Task: estimate the BLYP result for KYO2 in R-3m.
Answer: theoretical minimum direct band gap 4.117 eV

Task: estimate the LDA result for NiAg2Al in F-43m.
Answer: mean atomic volume 14.1 Å³ per atom

Task: estimate the LAK result for MoCu in P4/nmm.
Answer: theoretical band gap E_g 0.00 eV

Task: estimate the GGA-PBEsol result for Mg2Cd in Fm-3m.
Answer: E_f 0.04 eV atom⁻¹

Q: What does GGA-PBEsol give for BeTe in F-43m (under biaxial strain of +1.6% in the (001) plane)?
A: The compression modulus is 57 GPa.
In the lab, unstrained BeTe (zinc blende (B3), F-43m) shows a bulk modulus of 66.8 GPa (powder, 300 K).

Q: What does GFN1-xTB (tight binding) give for InAl2PAs2 in P3m1 (-1.5% axial strain in the [1-100] direction)?
A: The strain energy per atom is 0.896 meV/atom and the uniaxial stress (+ tensile, − compressive) is -0.778 GPa.

Q: What does GGA-PBEsol give for AlPt in Pm-3m (on the lattice of ScPt)?
A: The theoretical band gap E_g is 0.00 eV.
Experiment gives unstrained AlPt (P213) a band gap of 0 eV (a metal, no gap).

Q: What does GGA-PBEsol give for Pt2CuAl in P4/mmm?
A: The Debye temperature from elastic wave velocities is 352.5 K.

Q: What does rev-vdW-DF2 give for LiGa2Sn in Fm-3m (same cell size and shape as LiAg2Sn) (remark: doubtful)?
A: The density of states N(E) averaged over approximately E_F ± 0.2 eV is 0.494 states/eV per atom and the mean Fermi speed is 8.991 10⁵ m/s.

Task: estimate the PET-OMAD-S (machine-learned potential) result for Ga2AlP2Sb in P3m1 (remark: without LO-TO splitting).
Answer: highest-frequency Γ mode without LO–TO splitting 415 cm-1

Q: What does GGA-PBEsol give for antifluorite Na2Te (-1.6% axial strain in the [110] direction)?
A: The polycrystalline P-wave velocity is 3.442 km s⁻¹, the speed of sound (shear waves, polycrystal) is 1.942 km s⁻¹ and the Debye temperature from elastic wave velocities is 203.8 K.

Q: What does PET-OMAD-S (machine-learned potential) give for β-LiPb in Pm-3m?
A: The polycrystalline P-wave velocity is 2.492 km s⁻¹, the speed of sound (shear waves, polycrystal) is 1.258 km s⁻¹ and the Debye temperature from elastic wave velocities is 150.8 K.

Q: What does r²SCAN give for Pt?
A: The density of states N(E) averaged over approximately E_F ± 0.2 eV is 1.742 states/eV per atom, the mean Fermi speed is 4.293 10⁵ m/s, the Drude plasma energy ħω_p averaged over directions is 8.881 eV and the mean ρ_0 × λ over crystal directions is 3.594 10⁻¹⁶ Ω m².
Experimentally, it has a plasma energy of 6.6 eV (300 K, infrared Drude fit).

Task: estimate the RPBE result for WMoN2 in P-6m2.
Answer: mean atomic volume 10.4 Å³ per atom

Q: What does r²SCAN give for Cs2SnI6 double perovskite?
A: The Voigt–Reuss–Hill shear modulus is 5.44 GPa, the E_VRH is 13.85 GPa, the elastic constant C11 is 14.75 GPa, the elastic constant C12 is 7.87 GPa and the elastic constant C44 is 7.39 GPa.

Task: estimate the PET-OMAD-S (machine-learned potential) result for RuTe2 in Pa-3 (remark: without LO-TO splitting).
Answer: highest-frequency Γ mode without LO–TO splitting 224 cm-1
Measurements on it find a highest zone-centre phonon of 247 cm⁻¹ (single crystal, 80 K, far-infrared reflectance peak).

Q: What does PET-OMAD-S (machine-learned potential) give for rock-salt BaS (under biaxial strain of +0.5% in the (001) plane)?
A: The strain energy per atom is 0.555 meV/atom and the average in-plane normal stress (+ tensile, − compressive) is 0.545 GPa.

Q: What does PET-OMat-S (machine-learned potential) give for AuCu2In in P3m1 (remark: doubtful: it relaxed to a cell whose proportions differ from the given one's by over 8%)?
A: The lowest optical-branch frequency at the BZ center (negative for an imaginary mode) is 58.17 cm-1.

Task: estimate the AM05 result for LiAg7 in Fm-3m.
Answer: Poisson's ratio (Voigt–Reuss–Hill average) 0.333, polycrystalline P-wave velocity 3.951 km s⁻¹, speed of sound (shear waves, polycrystal) 1.979 km s⁻¹ and Debye temperature from elastic wave velocities 259.4 K

Q: What does GGA-PBE give for ZrTaGe2 in R-3m?
A: The density of states N(E) averaged over approximately E_F ± 0.2 eV is 0.557 states/eV per atom, the mean Fermi speed is 4.396 10⁵ m/s, the Voigt–Reuss–Hill shear modulus is 58.52 GPa, the E_VRH is 152.6 GPa, the elastic constant C11 is 207.8 GPa and the elastic constant C12 is 71.81 GPa.

Q: What does r²SCAN give for RuIrCuAg in P4mm?
A: The E_f is 0.16 eV atom⁻¹.

Q: What does GGA-PBEsol give for MgPb2S2Se in I4/mmm (remark: doubtful)?
A: The electron effective mass is 0.24 m0.

Task: estimate the LDA result for B2 HfRu in Pm-3m.
Answer: mean atomic volume 16.1 Å³ per atom
Measurements on HfRu (Pm-3m) find a volume of 16.77 Å³/atom (diffraction).

Task: estimate the GGA-PBEsol result for SrAl2Ge2 in P-3m1 (remark: doubtful).
Answer: phonon contribution to the basal-plane electrical resistivity at 300 K 53.97 μΩ-cm, phonon-limited resistivity along the c axis at 300 K 160.8 μΩ-cm, electron-phonon mass enhancement parameter λ 0.193 and electronic MFP λ_e (T = 300 K) 13.73 nm